DFT results

Formula & Space group & System & Functional & Result & measured \\
\hline
Li3N & Pm-3m & -1.5% uniaxial strain along [001] & DFT (PBEsol) & volume 14.1 Å³/atom & unstrained Li3N (P6/mmm): volume 11.36 Å³/atom (diffraction) \\
NbRu2Ta2W & Cmmm & -3% uniaxial strain along [001] & DFT (PBEsol) & density of states within about 0.2 eV of the Fermi level 0.701 states/eV per atom; energy relative to the unstrained cell 11.04 meV/atom; uniaxial stress, positive in tension -7.746 GPa & - \\
cubic Rb$_2$TeI$_6$ & - & - & r²SCAN50 & theoretical band gap 3.68 eV & Rb2TeI6 (P4/mnc): optical gap 1.46 eV (300 K, diffuse reflectance) \\
MgZrIrMn intermetallic & #216 & - & AM05 & density of states within about 0.2 eV of the Fermi level 1.071 states/eV per atom; mean Fermi velocity 2.385 10⁵ m/s; spin polarisation near the Fermi level -52.59 %; largest spin moment on one atom 3.444 μB & - \\
Ba$_2$AsI & #166 & - & HSE06 hybrid DFT & mean electron effective mass 0.44 m_e & - \\
chalcopyrite SnZnN$_2$ & - & at 7.5 GPa & DFT (PBEsol) & lowest optical phonon at the zone centre (negative if imaginary) 133.8 cm⁻¹ & - \\
Sc$_3$LiAl$_2$ intermetallic & #123 & - & DFT-LDA & formation energy -0.30 eV/atom & - \\
chromium boride (CrB$_4$) & #71 & -0.8% uniaxial strain along [100] & r2SCAN meta-GGA & volume 7.3 Å³/atom & unstrained CrB4 (Immm): volume 7.48 Å³/atom (293 K, diffraction) \\